According to DFT-HSE06, Mn4Pd4Ge (I4/mmm) (remark: not the ground state) has a total magnetic moment per atom of 2.0 Bohr magnetons per atom.

According to revTPSS, A-type Y2O3 (P-3m1) (+2.25% uniaxial strain along [1-100]) has a theoretical smallest direct gap of 4.446 eV. When unstrained Y2O3 (cubic bixbyite, Ia-3) is measured, the optical gap is 5.71 eV (powder, diffuse reflectance).

According to DFT-HSE06, InAl3N4 (P3m1) ((0001) in-plane biaxial strain of +2.4%) has a theoretical band gap E_g of 2.7 eV.

At the vdW-DF2 level, AcSBr (P4/nmm) (uniaxial strain ∥ [001]: +2.4%) shows an elastic strain energy of 3.906 meV atom⁻¹ and a tension-positive uniaxial stress of 1.574 GPa.

According to DFT-r2SCAN, V3Mo2 (Fmmm) has a lattice constant a of 4.319 Å, a b of 4.306 Å, a lattice parameter c of 15.14 Å, a D_calc of 8.130 g/cm³, a mean nearest-neighbour distance of 2.623 Å and a mean Mo–neighbor distance (8 nearest neighbors) of 2.634 Å.

According to PET-OMat-S (machine-learned potential), MoZnAl2 (I-4m2) has a volume of 15 Å3/atom.

According to HISS, Rb2SnZn2Te4 (C2/m) (remark: doubtful) has a conduction-band effective mass of 0.30 m₀.

According to HSEsol, TaSi2C3 (P3m1) (uniaxial strain ∥ [0001]: -1%) has a frequency of the lowest Γ-point optical mode (negative values denote imaginary frequencies) of 49.83 1/cm.

According to DFT-r2SCAN, Ag2ZnSnS4 (silver zinc tin sulfide) (I-42m) ((110) in-plane biaxial strain of +1%) has an elastic strain energy of 1.509 meV atom⁻¹ and an average in-plane stress (tensile positive) of 1.057 GPa.

At the DFT-r2SCAN level, BaPt2 (Fd-3m) shows a ΔE_f of -0.9 eV per atom.

At the DFT-HSE06 level, Ta2Ti2GeSi (P4mm) shows a volume of 16 Å3/atom.

At the DFT-PBEsol level, CdZn3S3Te (P3m1) (under uniaxial strain of +1.5% in the [1-100] direction, other dimensions fixed) (remark: doubtful: the gap is so narrow that the bands may be crossed or inverted) shows a theoretical smallest direct gap of 0.138 eV.

At the DFT-PBEsol level, HgNi (Pm-3m) (-0.75% biaxial strain in the (001) plane) shows a DOS within ~0.2 eV of E_F of 0.613 states/eV per atom, a Fermi-surface average of v_F of 5.412 10⁵ m/s, an elastic strain energy of 0.166 meV atom⁻¹ and an average in-plane stress (tensile positive) of -0.288 GPa.

According to DFT-PBEsol, Cs3HF2 (P-3m1) has a highest zone-center phonon frequency of the computed cell of 680.5 1/cm.

According to MACE-MPA-0 (machine-learned potential), MgZrNi4 (F-43m) has a frequency of the lowest Γ-point optical mode (negative values denote imaginary frequencies) of 111.1 1/cm.

According to DFT-PBEsol, MoPd3 (Pmm2) has a bulk elastic modulus of 235 GPa.